Simulation summary

Formula	Space group	Case	Method	Remark	Result	measured
triclinic Ag2Pd2AuSn	P1, no. 1	-	rev-vdW-DF2	-	enthalpy of formation -0.22 eV per atom	-
monoclinic SnGe4Si	Cm, no. 8	-	HSE06 hybrid DFT	-	calculated E_gap 0.65 eV	-
Li2HgBr4	I-42m	at 1 GPa	r2SCAN meta-GGA	-	change in cell volume -6.295 %	-
cubic Na2LiMoF6	Fm-3m, no. 225	-	HISS	-	atomic volume 12.7 Å^3/atom	-
orthorhombic Zr2Fe2Al	Immm, no. 71	-3% axial strain in the [100] direction	HSE12	-	atomic volume 15.8 Å^3/atom	-
orthorhombic CdHg2S2Se	Cmc21, no. 36	-	GAM	-	bulk elastic modulus 40 GPa	-
orthorhombic ScSeO	Cmce, no. 64	-	r²SCAN+D3(BJ)-ATM	-	enthalpy of formation -2.57 eV per atom	-
Fr2LiScBr2Cl4	I4/mmm	-	DFT (PBEsol)	without LO-TO splitting	highest optical phonon frequency at Γ 293 1/cm	-
monoclinic zinc molybdate	C2/c, no. 15	-	PET-OMat-S (machine-learned potential)	-	atomic volume 12.1 Å^3/atom	ZnMoO4 (P-1): volume 14.27 Å³/atom (diffraction)
monoclinic Fe2Bi2O7	C2/m, no. 12	-	DFT (PBEsol)	-	enthalpy of formation -1.04 eV per atom	-
trigonal RbCsZn2P2	P-3m1, no. 164	-	optB86b-vdW	-	effective mass of electrons 0.38 mₑ	-
tetragonal Mg4RhPd	P4/mmm, no. 123	-	r2SCAN meta-GGA	without LO-TO splitting	highest optical phonon frequency at Γ 329 1/cm	-
tetragonal Al3BN2P2	P-4m2, no. 115	(001)-plane biaxial strain: +0.8%	DFT-LDA	-	calculated E_gap 0.38 eV	-
wurtz-stannite copper zinc silicon sulfide	-	+1.5% axial strain in the [001] direction	r2SCAN meta-GGA	-	d_max from Zn to its first coordination shell 2.368 Å; ⟨ε_⊥⟩ -0.362 %	-
tetragonal In5P3Sb2	I-4m2, no. 119	-	DFT (PBEsol)	-	enthalpy of formation -0.11 eV per atom	-
InGa2Al2As5	I-4m2	+3% uniaxial strain along [110]	DFT (PBEsol)	without LO-TO splitting	highest optical phonon frequency at Γ 366 1/cm	-